## Cu2IrNi2 (#44)
SCAN+rVV10 results
computed band gap: 0.00 eV

## NiP2Si (#115), C222 order
PBEsol results
computed band gap: 0.00 eV

## C17H22B10 (#2), at 1 GPa
HSE06+D3(BJ) results
computed band gap: 2.52 eV

## lanthanum(III) phosphate (#88)
HSE06 results
computed band gap: 6.92 eV
measured: LaPO4 (P21/c): band gap = 8.7 eV

## Ag5LaSe4 (#12), +1.6% biaxial strain in the (100) plane
HSE12 results
computed band gap: 0.93 eV

## Pd4Ag5 (Immm), on the lattice of Pd4Cu5
HSEsol results
computed band gap: 0.00 eV

## C8H7BrO2 (#2)
MS-B86bl results
computed band gap: 2.60 eV

## STe3Zr2 (#164)
HSE06 results
computed band gap: 0.00 eV

## C7H16F3NO3S (#2)
PBEsol+D3(BJ) results
computed band gap: 6.12 eV

## BaMg2P2 (#139)
B3PW91 results
computed band gap: 1.75 eV

## Bi2GeZr6 (#174)
TM results
computed band gap: 0.00 eV

## Al2Ru (#139), -1% uniaxial strain along [110]
TASK results
computed band gap: 0.00 eV
measured: unstrained Al2Ru (Fddd): band gap = 0.3 eV (polycrystal, 95% dense, Arrhenius fit of resistivity above 500 K)

## MgCdSn2O4 (Cmmm), on the lattice of MgCdZn2O4
HSE06 results
computed band gap: 0.00 eV

## MoP2Ti (#194)
AM05+SOC results
computed band gap: 0.00 eV

## CePdAs2 (P4/nmm)
HISS results
computed band gap: 0.00 eV

## AlCo3Ni4 (#10), on the lattice of Co3CuNi4
HSE06 results
computed band gap: 0.00 eV

## double perovskite GeLa2MgO6
HSE06 results
computed band gap: 6.14 eV

## Al5B2P7 (#160)
HSE06 results
computed band gap: 1.80 eV

## C18H16Cl2N4O2Se2 (#2)
r2SCAN+D3(BJ) results
computed band gap: 2.14 eV

## S (P21/c), at 1.5 GPa
r2SCAN+D3(BJ) results
computed band gap: 2.19 eV
measured: S (orthorhombic, Fddd) at ambient pressure: band gap = 2.6 eV

## C8H10ClNO (#2)
r2SCAN+D3(BJ)-ATM results
computed band gap: 3.08 eV

## ZrIr2Si (Cmcm), -2.25% biaxial strain in the (010) plane, other dimensions held
PBEsol results
computed band gap: 0.00 eV

## SSe7V2Zr2 (#156)
HSE06+D3(BJ) results
computed band gap: 0.00 eV

## NaBaHfNbO6 (F-43m)
HSE06@PBE results
computed band gap: 4.33 eV

## MgTe7Zn6 (#160)
HSE06 results
remark: doubtful: the k-mesh, or the interpolation on it, may be too coarse
computed band gap: 2.26 eV

## CaAgAs (I41md)
PBEsol results
computed band gap: 0.00 eV

## Co2GaNi (#123), spins parallel
r²SCAN results
computed band gap: 0.00 eV

## Cs4IrS4 (#12), +3% uniaxial strain along [100]
PBEsol results
remark: not the ground state; doubtful: the gap is so narrow that the bands may be crossed or inverted
computed band gap: 0.02 eV

## tetragonal RhTi, +3% uniaxial strain along [001], other dimensions held
HSE06 results
computed band gap: 0.00 eV
measured: unstrained RhTi (phase not stated): band gap = 0 eV (a metal, no gap)

## AsPb (#12)
optPBE-vdW results
computed band gap: 0.00 eV

## C18H10O2 (#14)
r2SCAN+D3(BJ) results
computed band gap: 2.89 eV

## Ge3Se2SnTe2 (#99), +0.8% uniaxial strain along [110]
LDA results
computed band gap: 0.34 eV